DFT results

titanium nitride Ti₃N₄ in R-3m by SCAN0 → calculated electronic band gap 1.48 eV [measured: Ti3N4 (phase not stated): optical gap 0.93 eV]
KLi₂SbSeS₃ in Cm by PBEsol → electron band mass 0.60 m_e
BeZn₂S₂Se in I-4m2 by PBEsol on HSE06 bands+SOC → one-third of the trace of the electron mobility tensor at 300 K 458.6 cm2/V·s, electron mobility (⊥ c, 300 K) 458.6 cm2/V·s, electron mobility μ_e in the c direction at 300 K 458.6 cm2/V·s, hole mobility μ_h at 300 K (averaged over directions) 86.84 cm2/V·s, hole drift mobility μ_p (⊥ c, T = 300 K) 97.43 cm2/V·s, c-axis hole mobility at 300 K 65.65 cm2/V·s
GaSiO₃ in P-31m, sheared by +2.25% between the [0001] and [11-20] axes by HSE06 → calculated lowest direct bandgap 5.431 eV
hafnium zinc gallium nitride Hf₄ZnGaN₂ in P-6m2 by SevenNet-0 (machine-learned potential) → incompressibility 139 GPa
2H-WSe₂, +4.5% (0001) biaxial strain, out-of-plane dimension fixed by optB88-vdW → E_strain 54.35 meV/atom, average in-plane stress (σ_xx + σ_yy)/2 (tensile > 0) 8.236 GPa
cobalt boride CoB in Pnma, biaxial ε_∥ = +0.8%, (001) plane by LDA → N(E) within ~0.2 eV of E_F 0.228 states/eV per atom
cubic BP, biaxial ε_∥ = -1.2%, (111) plane by SOGGA → E_strain 4.991 meV/atom, average in-plane stress (σ_xx + σ_yy)/2 (tensile > 0) -5.799 GPa
ordered Ba₀.₅Sr₀.₅GaSi in P4mm by HISS → calculated electronic band gap 0.00 eV
K2NiF4-type Ca₂SiO₄, biaxial ε_∥ = -1%, (100) plane by PBEsol → static dielectric constant κ 15.6
intermetallic Cd₃Au₃Ag₂ in C2/m by PBEsol+D3(BJ) (remark: doubtful: it includes the strain energy of another functional's geometry) → formation energy -0.11 eV atom⁻¹
intermetallic Sc₂CuAl₃ in Cm by MACE-MPA-0 (machine-learned potential) (remark: without LO-TO splitting) → maximum zone-center phonon frequency (no LO-TO splitting) 351 1/cm
intermetallic MgTiRhTl in F-43m by r2SCAN → cell volume per atom 17.0 Å³ per atom
ordered FrCs₀.₅Rb₀.₅PtH₂ in Amm2 by HSE06 → cell volume per atom 27.1 Å³ per atom
La₄S₂TeSeH₄ in C2/m, +2.4% (001) biaxial strain, out-of-plane dimension fixed by PET-MAD-S 1.6 (machine-learned potential) → E_strain 11.70 meV/atom, average in-plane stress (σ_xx + σ_yy)/2 (tensile > 0) 3.676 GPa
barium selenide BaSe₃ in Cmcm by HLE16 → electron band mass 0.62 m_e
CdI2-type SiS2 in P-3m1 by HSE06+D3 → cell volume per atom 18.3 Å³ per atom [measured: SiS2 (I-42d): volume 21.34 Å³/atom (diffraction)]
cesium silver tin chloride CsAgSnCl₆ in P312, sheared by +2.25% between the [11-20] and [1-100] axes by PBEsol → E_strain 0.224 meV/atom, τ_shear 0.095 GPa
intermetallic InCuSn in F-43m by HSEsol (remark: without LO-TO splitting) → maximum zone-center phonon frequency (no LO-TO splitting) 150 1/cm
Zn₃STe₂ in P3m1 by r2SCAN → cell parameter a 4.165 Å, lattice parameter c 10.18 Å, D_calc 5.249 g/cm3, mean nearest-neighbor separation 2.488 Å
intermetallic MgAu₃ in I4/mmm by r2SCAN+SOC → cell volume per atom 17.1 Å³ per atom [measured: MgAu3 (Cmcm): volume 16.92 Å³/atom (diffraction)]
ThCr2Si2-type SrRh₂As₂, ε_[001] = +3.6%, uniaxial by HSE06 → cell volume per atom 20.1 Å³ per atom
cesium mercury tin sulfide Cs₂HgSnS₄ in C2 by LAK → calculated lowest direct bandgap 2.495 eV
intermetallic MgScHf in P3m1 by r2SCAN (remark: without LO-TO splitting) → maximum zone-center phonon frequency (no LO-TO splitting) 236 1/cm